{"formula": "Hf5Mn4Cu", "sg": "P4/mmm", "xc": "DFT-r2SCAN", "N(E) within ~0.2 eV of EF [states/eV per atom]": 1.229, "spin polarization near EF [%]": -52.23, "highest spin moment of any atom [μB]": 3.365}
{"formula": "SnTeS4", "sg": "P-1", "case": "+0.5% biaxial strain in the (100) plane", "xc": "vdW-DF-cx", "calculated minimum direct band gap [eV]": 0.895}
{"formula": "TiMoGe4", "sg": "F222", "xc": "DFT-r2SCAN", "formation energy per atom [eV/atom]": -0.21}
{"formula": "Y2TiLi6", "sg": "P6/mmm", "xc": "DFT-r2SCAN", "N(E) within ~0.2 eV of EF [states/eV per atom]": 0.690, "spin polarization near EF [%]": 20.98, "highest spin moment of any atom [μB]": 1.626}
{"formula": "CrVO4", "sg": "Cmmm", "xc": "PET-OMat-S (machine-learned potential)", "mean atomic volume [Å³/atom]": 10.2, "measured": "CrVO4 (Cmcm): volume = 11.38 Å³/atom (diffraction)"}
{"formula": "Ta6MoW4Ru", "sg": "Imm2", "xc": "MACE-MPA-0 (machine-learned potential)", "mean atomic volume [Å³/atom]": 16.9}
{"formula": "ordered NiZr0.5Ti0.5", "sg": "C2/m", "case": "at a pressure of 5 GPa", "xc": "v2-sregTM", "N(E) within ~0.2 eV of EF [states/eV per atom]": 0.610}
{"formula": "chalcopyrite MgSiAs2", "case": "-4.5% isotropic strain within the (100) plane", "xc": "r²SCAN0", "threshold energy for strong absorption (10 per micrometer) [eV]": 3.626, "reflectance at 589 nm [%]": 24.29, "n(589 nm)": 2.944, "k at 589 nm": 0.000, "n(193 nm)": 2.569, "k at 193 nm": 2.860}
{"formula": "C2H6Te6", "sg": "P2_1/c", "xc": "rVV10", "N(E) within ~0.4 eV of EF [states/eV per atom]": 0.246}
{"formula": "NiAgF4", "sg": "Cmmm", "xc": "DFT-r2SCAN", "remark": "doubtful: the cells may be in different spin or electronic states, so their differences needn't come from the stated change", "N(E) within ~0.2 eV of EF [states/eV per atom]": 0.338}
{"formula": "Ba3In2O6", "sg": "I4/mmm", "case": "+0.75% uniaxial strain along [100]", "xc": "optB88-vdW", "effective mass of electrons [mₑ]": 0.30}
{"formula": "pyrochlore Lu2V2O7", "case": "ferromagnetic (001) sheets with alternating magnetization", "xc": "DFT-r2SCAN", "net magnetization [μB per atom]": 0.00, "measured": "Lu2V2O7 (pyrochlore, Fd-3m): saturation moment per atom = 0.169 μB (4.2 K)"}
{"formula": "GaAl2C", "sg": "P63/mmc", "xc": "r²SCAN+D4", "mean atomic volume [Å³/atom]": 13.2}
{"formula": "ZnGa2SSe3", "sg": "P1", "xc": "DFT-PBEsol", "hole conductivity effective mass (directional harmonic mean) [mₑ]": 0.304}
{"formula": "Hf5Hg4Al", "sg": "P4/mmm", "xc": "PBEsol+SOC", "formation energy per atom [eV/atom]": -0.27}
{"formula": "Sr2Ca3Ir2", "sg": "C2/m", "xc": "mBEEF", "N(E) within ~0.2 eV of EF [states/eV per atom]": 0.489}
{"formula": "InAl3As4", "sg": "Fmm2", "xc": "DFT-PBEsol", "relative energy vs. Pmm2 ordering [meV per atom]": -3.613}
{"formula": "CsB3S5", "sg": "P1", "case": "+1.5% uniaxial strain along [100]", "xc": "DFT-r2SCAN", "mean atomic volume [Å³/atom]": 23.9}
{"formula": "B2Al4As5P", "sg": "P3m1", "xc": "optB88-vdW", "remark": "doubtful: it includes the strain energy of another functional's geometry", "formation energy per atom [eV/atom]": -0.26}
{"formula": "Ag5Cu3", "sg": "Amm2", "case": "+1.6% axial strain along [010] at fixed cross-section", "xc": "DFT-PBEsol", "remark": "doubtful", "strain energy [meV per atom]": 1.988}
{"formula": "Ta2GaC", "sg": "R-3m", "xc": "DFT-HSE06", "mean atomic volume [Å³/atom]": 14.4}
{"formula": "C49 ZrSi2", "xc": "PET-MAD-S 1.6 (machine-learned potential)", "bulk modulus [GPa]": 120}
{"formula": "Sn5Cd2Se3Te4", "sg": "Imm2", "case": "on the lattice of Sn5Zn2Se3Te4", "xc": "DFT-PBEsol", "N(E) within ~0.4 eV of EF [states/eV per atom]": 0.208}
{"formula": "BaSrAgAs", "sg": "F-43m", "xc": "DFT-HSE06", "threshold energy for strong absorption (10 per micrometer) [eV]": 0.845, "reflectance at 589 nm [%]": 32.73, "n(589 nm)": 1.958, "k at 589 nm": 1.701, "n(193 nm)": 1.374, "k at 193 nm": 1.741}